We ran PET-MAD-S 1.6 (machine-learned potential) on 2H-indium monoarsenide ([1-100], [11-20] shear strain component = +0.75%) (remark: without LO-TO splitting) and found that its highest optical phonon frequency at Γ is 211 cm⁻¹. Experimentally, InAs (P63mc) has a highest zone-centre phonon of 217.2 cm⁻¹ (nanostructure, 78 K, Raman scattering).

When cubic sodium metatantalate is calculated with LDA+SOC, the average electron effective mass is 0.38 m_e.